First-principles data

formula; space group; system; experiment; theory; remark; result
ordered Sn0.5Ge0.25Si0.25; C222; -; -; PET-MAD-S 1.6 (machine-learned potential); -; "shear modulus (Hill average) 15.41 GPa; Young's modulus (Hill average) 42.82 GPa; Poisson's ratio (Hill average) 0.389; longitudinal speed of sound in a polycrystal 3.698 km/s; transverse speed of sound in a polycrystal 1.575 km/s; elastic Debye temperature 187.5 K"
AlGa2P4Y; Pm; -; -; MACE-MPA-0 (machine-learned potential); -; formation energy -0.6 eV/atom
rock-salt SnS; Fm-3m; -; volume = 24.39 Å³/atom (diffraction); GGA-PBE; -; volume 25 Å³/atom
NbO6VW; Cm; -; -; r²SCAN; -; magnetic moment 0.3 μB/atom
MoS3Se3W2; Cm; under biaxial strain of -0.8% in the (001) plane; -; GFN1-xTB (tight binding); -; "energy relative to the unstrained cell 1.032 meV/atom; mean in-plane stress, positive in tension -1.178 GPa"
GaGe2SbTe5; P3m1; uniaxial [0001] strain of +2.4%, laterally clamped; -; rev-vdW-DF2; -; "density of states within about 0.2 eV of the Fermi level 0.330 states/eV per atom; energy relative to the unstrained cell 2.146 meV/atom; uniaxial stress, positive in tension 0.979 GPa"
alpha-MgO4S; -; -1.5% biaxial (001) strain at constant perpendicular cell length; -; LAK; -; hole mass (harmonic mean over directions) 2.003 m_e
Y2ScInN4; C2/m; -1% biaxial strain in the (100) plane; -; GGA-PBE; -; "longest distance from N to its first shell of neighbours 2.426 Å; strain normal to the (100) plane 0.509 %"
CrNiSe2; P-3m1; -; -; MACE-MPA-0 (machine-learned potential); -; lowest optical phonon at the zone centre (negative if imaginary) 28.97 cm⁻¹
ordered PbZr0.5Ti0.5O3; P4mm; -; -; GGA-PBEsol; -; volume 13 Å³/atom
TaSTe; P-6m2; -; -; rev-vdW-DF2; -; density of states within about 0.2 eV of the Fermi level 1.105 states/eV per atom
Al2Ni; Fm-3m; -; -; EAM (force field); -; lowest optical phonon at the zone centre (negative if imaginary) 226.7 cm⁻¹
ordered W0.75Mo0.25O3; P4; -3% biaxial (001) strain at constant perpendicular cell length; -; HSE06@PBE; -; calculated smallest direct gap 2.608 eV
Ga3In2N6Sc; P3m1; -; -; GGA-PBEsol; -; "density 5.949 g/cm³; mean distance to the nearest neighbour 1.990 Å; lattice constant a 3.353 Å; lattice constant c 16.28 Å; mean distance from the Sc site to its 4 nearest neighbours 2.063 Å"
Ag3As; P63cm; +3% biaxial strain in the (0001) plane; -; GGA-PBEsol; -; volume 18 Å³/atom
AsBiLaMn; I4/mmm; -; -; PET-OMat-S (machine-learned potential); without LO-TO splitting; highest zone-center phonon 187 cm-1
Ni2OSBr2; Pmm2; at 1.5 GPa; -; LDA; -; magnetic moment 0.1 μB/atom
C5Hf2WZr2; R-3m; under biaxial strain of +0.5% in the (0001) plane; -; PET-OMAD-S (machine-learned potential); -; volume 12 Å³/atom
K2CoI4; P21/m; +0.8% biaxial strain in the (001) plane; -; GGA-PBEsol; -; calculated band gap 0.6 eV
HfZr2SiO8; Pm; -; -; GGA-PBE; -; hole mass (harmonic mean over directions) 2.106 m_e
Al2NP; R3m; under biaxial strain of +1.2% in the (0001) plane; -; LDA; -; "energy relative to the unstrained cell 2.683 meV/atom; mean in-plane stress, positive in tension 2.608 GPa"
Cd2O6SnTi; R3; +2% biaxial (0001) strain at constant perpendicular cell length; -; GGA-PBEsol; -; mean in-plane stress, positive in tension 7.543 GPa
GeSi4Sn; P3m1; -; -; HSE06; -; calculated band gap 0.7 eV
hexagonal O3Pr2; -; +2% biaxial (10-10) strain at constant perpendicular cell length; -; GGA-PBE; -; "mean distance to the nearest neighbour 2.396 Å; shortest distance from Pr to its first shell of neighbours 2.328 Å; longest distance from Pr to its first shell of neighbours 2.715 Å"